Simulation summary

Crystal & Space group & Case & expt. & Functional & Volume [Å³/atom] \\
\hline
Nb3Si & Pmmn & - & Nb3Si (Pm-3m): volume 18.79 Å³/atom (diffraction) & DFT-PBEsol & 16.4 \\
Mo2CoNi & Pmm2 & - & - & PET-OMat-S (machine-learned potential) & 13.0 \\
Ti6AlSn & P-6m2 & SL with (m, n) = (1, 1) & - & DFT-PBEsol & 16.8 \\
ordered PdAl0.5Ga0.5 & P4/mmm & SL with (m, n) = (2, 2) & - & DFT-HSE06 & 14.4 \\
ordered Ta0.5Nb0.5VCr & P-4m2 & SL with (m, n) = (2, 2) & - & DFT-r2SCAN & 14.3 \\
MnFeCo2Si2 & P21/c & SL with (m, n) = (2, 2) & - & DFT-PBEsol & 11.2 \\
BaNiPdGa & P2/m & 1 + 1 superlattice & - & DFT-PBEsol & 21.9 \\
ordered Ba0.5Sr0.5NiZnSi2 & C222 & - & - & DFT-r2SCAN & 18.2 \\
CoAlGe & P4/nmm & - & - & SOGGA11 & 14.8 \\
Nb2AgRuIr2Cu2 & Pmmm & SL with (m, n) = (2, 2) & - & DFT-PBEsol & 14.4 \\
MnPtNi6 & P4/mmm & SL with (m, n) = (2, 2) & - & DFT-r2SCAN & 11.6 \\
AlGaSe3 & Pmm2 & SL with (m, n) = (1, 1) & - & DFT-HSE06 & 25.6 \\
ordered Hg0.5Zn0.25Cd0.25S & Cm & SL with (m, n) = (1, 1) & - & DFT-r2SCAN & 24.2 \\
LuLa3O & Pm-3m & - & - & DFT-r2SCAN & 27.5 \\
ordered ZnSe0.5S0.5 & P-4m2 & SL with (m, n) = (2, 2) & - & PET-OMat-S (machine-learned potential) & 21.9 \\
manganese & Im-3m & - & Mn (I-43m): volume 12.20 Å³/atom (diffraction) & BEEF-vdW & 10.8 \\